DFT results

ordered RuP0.5Sb0.5 (space group Pmn21, #31) by PW91 (remark: doubtful: it includes the strain energy of another functional's geometry) -> ΔE_f -0.25 eV atom⁻¹
MgAl2 (space group P-3m1, #164), (0001) facet, 21.5 Å thick film by DFT-LDA -> density of states within about 0.2 eV of the Fermi energy 0.428 states/eV per atom
ordered WS1.5Se0.5 (space group P-3m1, #164), substitutional Sb impurity at the Se site (Sb_Se), 1 out of 6 by DFT-LDA (remark: doubtful: it includes the strain energy of another functional's geometry) -> substitution energy E_sub 2.27 eV
ordered MoS0.75Se1.25 (space group P3m1, #156), substitutional P impurity at the Se site (P_Se) (site 5 of 5), with 20% phosphorus by r2SCAN+D3(BJ) (remark: doubtful) -> net μ_spin per cell 0.429 μB, largest atomic spin magnetic moment 0.211 μB
Ta (space group Im-3m, #229), (001) facet, 14.8 Å thick film by LDA (VWN) -> density of states within about 0.2 eV of the Fermi energy 0.972 states/eV per atom
NiB (space group Cmcm, #63), neutral interstitial H (H_i), 24-atom simulation cell by DFT (PBE) -> density of states within about 0.4 eV of the Fermi energy 0.309 states/eV per atom
chalcopyrite CuAlS2, neutral vacancy on the S sublattice (V_S), relative to the pure elements, supercell of 32 atoms by PET-OMat-S (machine-learned potential) -> formation enthalpy 3.31 eV
ordered InSe0.5S0.5 (space group Cm, #8) by SevenNet-l3i5+D3(BJ) (machine-learned potential) -> mean atomic volume 28.2 Å^3/atom
Os4Cd3Si3 (space group C2/m, #12), neutral vacancy on the Si sublattice (V_Si) (next to 2 Cd, 5 Os and 5 Si), relative to the pure elements, supercell of 30 atoms by r2SCAN meta-GGA -> formation enthalpy 2.42 eV
Ga2Al2As3Sb (space group C2), P substituting for As (site 1 of 2), 1 in 12 by HSE06@PBE -> theoretical largest gap near E_F 1.523 eV, theoretical energy gap between occupied and unoccupied states 1.523 eV
BiCuSeO (space group P4/nmm, #129), (100) facet, 5.8 Å thick film by PW91 -> workfunction 3.88 eV
ordered Hf0.5Zr0.5O2 (space group Pmmn, #59), (010) facet, 7.1 Å thick film by DFT (PBE) -> valence band maximum below the vacuum level 6.01 eV
MoSn2 (space group P6222), (0001) surface, 7.4 Å film by DFT-LDA -> mean NN distance 2.774 Å, film thickness t from the outermost nuclear positions 5.144 Å, shortest interatomic distance d_min 2.668 Å
3R-MoSSe (space group R3m, #160), 2D sheet, 4-layer slab by PBE+D3(BJ) (remark: doubtful) -> workfunction 3.58 eV
zinc-blende InSb (space group F-43m), Cd substituting for In, 1 in 16 by MACE-MPA-0+D3(BJ) (machine-learned potential) -> substitution energy E_sub 0.17 eV
rhombohedral Sb2Se3 (space group R-3m, #166), 2D sheet, 1 ML by PBE+D3(BJ) -> valence band maximum below the vacuum level 5.39 eV [lab value: Sb2Se3 (orthorhombic, Pbnm setting, Pnma): ionisation energy = 5.13 eV ((100) face, XPS valence band edge and secondary electron cut-off)]